Relaxed structures from a DFT study of B on Se's site in Bi2Se3 (R-3m)

They can include metastable forms and reference structures, such as a clean host or a free molecule. Learned potentials proposed many of the starting structures, and made any amorphous part.

A periodic cell (BBi20Se29, charge +4, atomic moments summing to 0.5 μB), relaxed in DD-RSH-CAM with forces of up to 0.12 eV/Å left:
50
Lattice="-10.3616 3.5894 0 -4.1447 -4.7858 -9.76 -6.217 -5.9823 9.76" pbc="T T T"
Bi -12.487 -2.417 -8.015
Bi -8.454 -2.268 -8.015
Se -10.53 -3.514 -6.502
Se -5.853 -3.774 -6.22
Se -14.534 -3.196 -6.223
Se -12.792 -0.212 -6.207
B -14.51 -1.192 -5.602
Se -16.679 -4.894 -3.453
Se -12.41 -4.777 -3.488
Se -8.355 -4.806 -3.511
Se -14.514 -1.22 -3.513
Se -6.217 -1.172 -3.528
Se -10.351 -1.143 -3.469
Bi -18.753 -6.025 -2.065
Bi -14.477 -5.995 -1.972
Bi -10.38 -6.034 -2.024
Bi -6.379 -6.038 -1.964
Bi -12.313 -2.377 -2
Bi -8.208 -2.388 -1.96
Bi -4.138 -2.275 -1.975
Bi -10.376 1.254 -2.008
Se -8.248 -7.191 -0.101
Se -6.202 -3.608 -0.09
Se -12.43 0.001 -0.05
Se -8.293 -0.018 -0.063
Se -4.161 -0.005 -0.116
Se -16.507 -7.181 0.034
Se -12.469 -7.17 -0.024
Se -14.568 -3.626 0.039
Se -10.379 -3.514 -0.021
Bi -2.104 -1.221 1.734
Bi -10.366 -8.332 1.808
Bi -8.172 -4.815 1.848
Bi -16.414 -4.621 1.791
Bi -10.356 -1.385 1.763
Bi -6.263 -1.215 1.792
Bi -12.412 -4.832 1.897
Bi -14.411 -1.159 1.872
Se -10.314 -6.084 3.34
Se -8.278 -2.441 3.346
Se -4.046 -2.295 3.317
Se -14.517 -5.965 3.371
Se -6.139 -5.918 3.406
Se -12.379 -2.409 3.393
Se -8.284 -7.147 6.221
Se -14.544 -3.61 6.196
Se -6.215 -3.606 6.187
Se -10.281 -3.628 6.305
Bi -12.455 -4.798 7.752
Bi -8.263 -4.812 7.776

A periodic cell (BBi20Se29, charge +3), relaxed in DD-RSH-CAM with forces of up to 0.12 eV/Å left:
50
Lattice="-10.3616 3.5894 0 -4.1447 -4.7858 -9.76 -6.217 -5.9823 9.76" pbc="T T T"
Bi -12.502 -2.423 -8.068
Bi -8.46 -2.28 -8.002
Se -10.498 -3.517 -6.522
Se -5.838 -3.776 -6.255
Se -14.533 -3.199 -6.264
Se -12.778 -0.224 -6.241
B -14.495 -1.193 -5.633
Se -12.392 -4.794 -3.503
Se -8.334 -4.824 -3.502
Se -14.497 -1.216 -3.544
Se -6.225 -1.161 -3.531
Se -16.638 -4.872 -3.435
Se -10.345 -1.18 -3.446
Bi -18.795 -6.047 -2.016
Bi -14.493 -5.994 -2.01
Bi -10.384 -6.039 -2.011
Bi -6.345 -6.047 -1.977
Bi -12.298 -2.385 -2.027
Bi -8.226 -2.388 -1.979
Bi -4.15 -2.269 -1.973
Bi -10.383 1.356 -1.919
Se -8.227 -7.185 -0.105
Se -6.187 -3.601 -0.081
Se -12.439 -0.002 -0.053
Se -8.33 -0.027 -0.051
Se -4.172 -0.01 -0.114
Se -16.507 -7.179 0.031
Se -12.443 -7.167 -0.022
Se -10.383 -3.515 -0.015
Se -14.563 -3.632 0.055
Bi -2.092 -1.217 1.699
Bi -10.358 -8.344 1.763
Bi -8.176 -4.81 1.846
Bi -16.409 -4.623 1.791
Bi -10.36 -1.381 1.769
Bi -6.256 -1.222 1.807
Bi -12.411 -4.832 1.904
Bi -14.429 -1.154 1.869
Se -10.301 -6.074 3.325
Se -4.072 -2.304 3.31
Se -14.518 -5.973 3.383
Se -6.152 -5.921 3.41
Se -12.397 -2.409 3.396
Se -8.29 -2.446 3.354
Se -8.279 -7.126 6.249
Se -14.579 -3.588 6.215
Se -6.227 -3.626 6.225
Se -10.338 -3.617 6.328
Bi -12.463 -4.768 7.741
Bi -8.211 -4.842 7.841

A periodic cell (BBi20Se29, charge +2, atomic moments summing to 0.6 μB), relaxed in DD-RSH-CAM with forces of up to 0.12 eV/Å left:
50
Lattice="-10.3616 3.5894 0 -4.1447 -4.7858 -9.76 -6.217 -5.9823 9.76" pbc="T T T"
Bi -12.449 -2.417 -7.963
Bi -8.311 -2.445 -7.949
Se -10.478 -3.601 -6.51
Se -14.518 -3.635 -6.396
Se -6.614 -3.803 -6.237
Se -12.122 -0.251 -6.243
Se -8.329 -4.883 -3.518
Se -12.478 -4.824 -3.509
Se -14.609 -1.307 -3.489
Se -6.207 -1.231 -3.49
Se -16.593 -4.967 -3.409
Se -10.365 -1.195 -3.444
Bi -10.388 -6.015 -2.076
Bi -14.52 -5.998 -1.955
Bi -6.228 -6.008 -2.014
Bi -8.301 -2.422 -1.966
Bi -10.339 1.2 -2.034
Bi -12.439 -2.447 -1.914
Bi -4.182 -2.433 -1.934
Se -16.639 -7.211 -0.084
Se -14.526 -3.603 -0.075
Se -10.372 -3.646 -0.134
Se -6.208 -3.639 -0.12
Se -8.277 -0.073 -0.104
Se -12.427 -0.045 -0.076
Se -4.132 -0.048 -0.126
Se -8.692 -7.454 0.182
Se -12.084 -7.442 0.195
B -10.381 -7.793 1.086
Bi -6.224 -1.24 1.73
Bi -12.425 -4.738 1.847
Bi -14.512 -1.259 1.788
Bi -10.365 -1.213 1.806
Bi -16.567 -4.861 1.872
Bi -8.28 -4.766 1.891
Bi -2.1 -1.252 1.864
Se -14.475 -6.014 3.341
Se -12.45 -2.397 3.346
Se -8.242 -2.399 3.333
Se -4.078 -2.411 3.299
Bi -10.391 -8.339 3.417
Se -6.226 -5.999 3.367
Se -10.359 -5.514 3.559
Se -14.5 -3.694 6.148
Se -6.212 -3.673 6.135
Se -8.288 -7.275 6.191
Se -10.22 -3.665 6.393
Bi -8.118 -4.954 7.704
Bi -14.659 -1.428 7.705
Bi -12.393 -4.831 7.805

A periodic cell (BBi20Se29, charge +1), relaxed in DD-RSH-CAM with forces of up to 0.11 eV/Å left:
50
Lattice="-10.3616 3.5894 0 -4.1447 -4.7858 -9.76 -6.217 -5.9823 9.76" pbc="T T T"
Bi -12.428 -2.432 -7.967
Bi -8.317 -2.445 -7.957
Se -10.452 -3.601 -6.503
Se -14.521 -3.641 -6.407
Se -6.609 -3.796 -6.246
Se -12.124 -0.248 -6.242
Se -8.306 -4.907 -3.524
Se -12.449 -4.826 -3.521
Se -14.575 -1.292 -3.494
Se -6.204 -1.218 -3.491
Se -16.54 -4.901 -3.433
Se -10.364 -1.271 -3.448
Bi -6.193 -6.071 -2.058
Bi -10.379 -6.017 -2.079
Bi -14.548 -5.99 -2.006
Bi -8.311 -2.428 -1.987
Bi -10.339 1.291 -2.019
Bi -12.4 -2.45 -1.946
Bi -4.191 -2.435 -1.925
Se -16.659 -7.205 -0.078
Se -10.364 -3.658 -0.136
Se -6.187 -3.618 -0.095
Se -8.304 -0.077 -0.092
Se -12.431 -0.043 -0.068
Se -4.135 -0.041 -0.12
Se -14.529 -3.594 -0.037
Se -8.687 -7.462 0.18
Se -12.068 -7.441 0.19
B -10.375 -7.797 1.09
Bi -6.215 -1.247 1.713
Bi -12.43 -4.726 1.844
Bi -14.515 -1.259 1.771
Bi -10.361 -1.204 1.796
Bi -16.566 -4.854 1.862
Bi -8.272 -4.761 1.885
Bi -2.115 -1.264 1.861
Se -14.475 -6.01 3.338
Se -12.457 -2.401 3.344
Se -8.237 -2.402 3.329
Se -4.091 -2.406 3.309
Bi -10.383 -8.336 3.42
Se -6.233 -5.999 3.367
Se -10.346 -5.509 3.556
Se -14.532 -3.678 6.15
Se -8.286 -7.265 6.195
Se -6.233 -3.694 6.154
Se -10.299 -3.62 6.399
Bi -8.023 -5.017 7.767
Bi -12.387 -4.784 7.78
Bi -14.844 -1.509 7.815

A periodic cell (BBi20Se29, atomic moments summing to 0.6 μB), relaxed in DD-RSH-CAM with forces of up to 0.12 eV/Å left:
50
Lattice="-10.3616 3.5894 0 -4.1447 -4.7858 -9.76 -6.217 -5.9823 9.76" pbc="T T T"
Bi -8.235 -2.352 -7.893
Bi -12.347 -2.483 -7.76
Se -12.549 -0.069 -6.449
Se -10.315 -3.571 -6.334
Se -6.181 -3.544 -6.276
Se -14.295 -3.715 -6.153
Se -16.577 -4.747 -3.459
Se -12.411 -4.771 -3.435
Se -8.279 -4.733 -3.436
Se -14.506 -1.156 -3.416
Se -6.232 -1.157 -3.447
Se -10.414 -1.1 -3.331
Bi -18.557 -5.88 -2.005
Bi -10.309 -5.911 -1.958
Bi -14.477 -5.976 -1.908
Bi -4.196 -2.383 -1.922
Bi -12.389 -2.337 -1.9
Bi -8.364 -2.278 -1.918
Bi -6.226 -5.929 -1.837
Bi -10.644 1.597 -1.526
Se -12.454 -7.168 -0.083
Se -16.538 -7.186 0.009
Se -8.277 -7.179 -0.022
Se -14.572 -3.59 0.016
Se -10.349 -3.596 -0.008
Se -6.161 -3.561 -0.017
Se -8.301 -0.026 0.036
Se -3.399 0.01 0.018
B -1.247 0.001 -0.01
Se -12.438 -0.01 0.096
Bi -10.589 -8.832 1.545
Bi -8.332 -4.906 1.904
Bi -16.601 -4.821 1.882
Bi -12.378 -4.819 1.92
Bi -6.201 -1.293 1.929
Bi -10.319 -1.235 1.904
Bi -14.535 -1.261 1.957
Bi -1.891 -1.279 2.194
Se -10.342 -6.035 3.338
Se -14.488 -6.001 3.431
Se -12.421 -2.418 3.439
Se -8.189 -2.408 3.413
Se -6.251 -6.043 3.464
Se -4.209 -2.478 3.507
Se -10.5 -3.484 6.244
Se -6 -3.515 6.158
Se -8.269 -7.22 6.265
Se -14.536 -3.588 6.448
Bi -8.121 -4.732 7.55
Bi -12.463 -4.702 7.807

A periodic cell (BBi20Se29, charge -1, atomic moments summing to 1.1 μB), relaxed in DD-RSH-CAM:
50
Lattice="-10.3616 3.5894 0 -4.1447 -4.7858 -9.76 -6.217 -5.9823 9.76" pbc="T T T"
Bi -12.608 -2.284 -8.05
Bi -8.326 -2.402 -7.846
Se -6.173 -3.613 -6.381
Se -14.49 -3.543 -6.377
Se -10.422 -3.536 -6.414
Se -12.454 -0.023 -6.392
Se -12.444 -4.794 -3.454
Se -16.648 -4.848 -3.366
Se -8.309 -4.798 -3.438
Se -14.503 -1.204 -3.442
Se -6.213 -1.206 -3.447
Se -10.371 -1.134 -3.356
Bi -14.532 -5.998 -1.935
Bi -10.382 -5.969 -1.91
Bi -6.226 -6.019 -1.91
Bi -12.414 -2.37 -1.929
Bi -8.316 -2.368 -1.924
Bi -4.168 -2.417 -1.89
Bi -18.822 -6.075 -1.743
Bi -10.355 1.417 -1.723
B -10.361 -10.765 -0.002
Se -16.558 -7.181 0
Se -12.427 -7.166 -0.002
Se -8.277 -7.156 -0.007
Se -14.525 -3.586 0.004
Se -10.358 -3.59 -0.002
Se -6.192 -3.592 -0.008
Se -12.44 -0.024 0.004
Se -8.291 -0.015 -0.002
Se -4.158 0.002 -0.004
Bi -10.36 -8.603 1.718
Bi -1.892 -1.107 1.738
Bi -16.547 -4.764 1.887
Bi -12.398 -4.813 1.92
Bi -8.302 -4.81 1.927
Bi -14.489 -1.162 1.906
Bi -10.333 -1.212 1.907
Bi -6.183 -1.184 1.929
Se -14.501 -5.973 3.441
Se -10.344 -6.042 3.354
Se -6.212 -5.976 3.439
Se -12.408 -2.383 3.433
Se -4.07 -2.33 3.362
Se -8.27 -2.385 3.451
Se -8.261 -7.159 6.39
Se -14.545 -3.569 6.376
Se -10.296 -3.642 6.408
Se -6.225 -3.639 6.374
Bi -12.388 -4.777 7.84
Bi -8.103 -4.9 8.05

A periodic cell (BBi20Se29, charge -2, atomic moments summing to 0.6 μB), relaxed in DD-RSH-CAM:
50
Lattice="-10.3616 3.5894 0 -4.1447 -4.7858 -9.76 -6.217 -5.9823 9.76" pbc="T T T"
Bi -12.651 -2.278 -8.132
Bi -8.336 -2.426 -7.814
Se -10.328 -3.577 -6.352
Se -6.151 -3.627 -6.396
Se -14.51 -3.537 -6.395
Se -12.455 -0.012 -6.412
Se -12.446 -4.813 -3.465
Se -6.214 -1.209 -3.458
Se -8.291 -4.799 -3.427
Se -14.497 -1.204 -3.446
Se -10.373 -1.181 -3.377
Se -16.665 -4.836 -3.348
Bi -14.56 -6.008 -1.97
Bi -10.387 -5.984 -1.914
Bi -6.217 -6.017 -1.893
Bi -12.408 -2.379 -1.937
Bi -8.318 -2.371 -1.93
Bi -4.155 -2.408 -1.91
Bi -18.865 -6.108 -1.674
Bi -10.336 1.42 -1.67
Se -16.556 -7.192 -0.001
Se -12.412 -7.16 -0.008
Se -8.272 -7.145 -0.002
Se -14.518 -3.591 0.002
Se -10.357 -3.591 -0.002
Se -6.199 -3.589 -0.005
Se -12.445 -0.034 -0.002
Se -8.304 -0.02 0.005
Se -4.16 0.012 -0.003
Bi -10.379 -8.602 1.666
Bi -1.849 -1.072 1.671
Bi -16.56 -4.772 1.906
Bi -12.397 -4.809 1.925
Bi -8.308 -4.802 1.934
Bi -14.5 -1.164 1.89
Bi -10.329 -1.198 1.909
Bi -6.156 -1.173 1.965
Se -4.053 -2.344 3.345
Se -10.343 -5.998 3.374
Se -6.219 -5.977 3.443
Se -12.426 -2.38 3.423
Se -14.5 -5.97 3.453
Se -8.27 -2.368 3.461
Se -10.388 -3.601 6.345
Se -8.261 -7.169 6.409
Se -14.566 -3.552 6.393
Se -6.206 -3.645 6.391
Bi -12.378 -4.753 7.808
Bi -8.062 -4.904 8.131
B -16.576 -2.393 9.758

A periodic cell (BBi20Se29, charge -3), relaxed in DD-RSH-CAM:
50
Lattice="-10.3616 3.5894 0 -4.1447 -4.7858 -9.76 -6.217 -5.9823 9.76" pbc="T T T"
Bi -12.645 -2.263 -8.152
Bi -8.317 -2.445 -7.791
Se -10.324 -3.578 -6.354
Se -6.157 -3.618 -6.408
Se -14.488 -3.534 -6.42
Se -12.437 -0.014 -6.425
Se -12.43 -4.813 -3.472
Se -6.222 -1.208 -3.464
Se -16.586 -4.782 -3.408
Se -8.283 -4.812 -3.429
Se -14.479 -1.187 -3.449
Se -10.364 -1.209 -3.389
Bi -14.571 -5.986 -1.994
Bi -12.392 -2.382 -1.951
Bi -10.385 -5.995 -1.929
Bi -6.193 -6.04 -1.925
Bi -8.321 -2.377 -1.934
Bi -4.168 -2.397 -1.905
Bi -18.904 -6.125 -1.592
Bi -10.355 1.453 -1.627
Se -16.549 -7.186 -0.011
Se -12.407 -7.159 -0.001
Se -8.261 -7.148 -0.005
Se -14.518 -3.595 -0.006
Se -10.359 -3.589 -0.002
Se -6.197 -3.582 0.002
Se -12.455 -0.031 -0.001
Se -8.31 -0.022 -0.002
Se -4.167 0.007 0.008
Bi -10.358 -8.637 1.622
Bi -1.81 -1.055 1.588
Bi -16.545 -4.782 1.899
Bi -12.393 -4.805 1.929
Bi -8.324 -4.801 1.946
Bi -10.332 -1.187 1.925
Bi -14.522 -1.14 1.922
Bi -6.146 -1.196 1.99
Se -10.352 -5.968 3.386
Se -6.236 -5.993 3.444
Se -12.434 -2.369 3.427
Se -4.132 -2.396 3.405
Se -14.494 -5.971 3.458
Se -8.288 -2.371 3.466
Se -10.395 -3.598 6.347
Se -8.275 -7.166 6.422
Se -14.561 -3.561 6.406
Se -6.229 -3.646 6.418
Bi -12.397 -4.735 7.786
Bi -8.065 -4.923 8.155
B -6.215 -5.981 9.758

A periodic cell (BBi20Se29, charge -1), relaxed in DD-RSH-CAM:
50
Lattice="-10.3616 3.5894 0 -4.1447 -4.7858 -9.76 -6.217 -5.9823 9.76" pbc="T T T"
Bi -12.344 -2.446 -7.814
Bi -8.222 -2.444 -7.737
Se -6.064 -3.653 -6.46
Se -12.504 -0.036 -6.528
Se -14.476 -3.587 -6.308
Se -10.428 -3.601 -6.284
Se -16.373 -4.616 -3.582
Se -14.445 -1.134 -3.483
Se -12.337 -4.839 -3.447
Se -8.333 -4.838 -3.436
Se -10.361 -1.161 -3.385
Se -6.224 -1.235 -3.449
Bi -14.496 -5.929 -2.067
Bi -6.127 -5.983 -1.997
Bi -4.195 -2.456 -1.858
Bi -12.344 -2.322 -1.941
Bi -8.373 -2.348 -1.941
Bi -10.328 -5.929 -1.826
Bi -18.36 -6.109 -1.685
Bi -10.415 1.982 -1.681
Se -12.523 -7.162 0.026
Se -8.159 -7.17 -0.02
Se -14.534 -3.582 0.004
Se -10.368 -3.6 0.006
Se -6.209 -3.58 0.025
Se -12.45 -0.061 0.011
Se -8.292 -0.094 0.03
Se -16.443 -7.265 0.071
Se -4.251 -0.065 0.118
Bi -10.336 -8.618 1.22
Bi -14.502 -1.25 1.811
Bi -16.511 -4.818 1.94
Bi -6.345 -1.278 1.894
Bi -10.384 -1.208 1.925
Bi -8.332 -4.861 2.013
Bi -12.379 -4.816 1.992
Bi -2.148 -1.287 2.002
Se -10.357 -6.016 3.397
Se -12.447 -2.375 3.436
Se -14.444 -6.013 3.518
Se -6.225 -6.026 3.461
Se -8.336 -2.424 3.5
Se -4.111 -2.413 3.467
Se -10.636 -3.502 6.236
Se -14.538 -3.592 6.341
Se -8.361 -7.138 6.365
Se -6.223 -3.934 6.943
Bi -12.502 -4.826 7.814
Bi -8.619 -4.88 8.064
B -6.217 -5.171 8.753
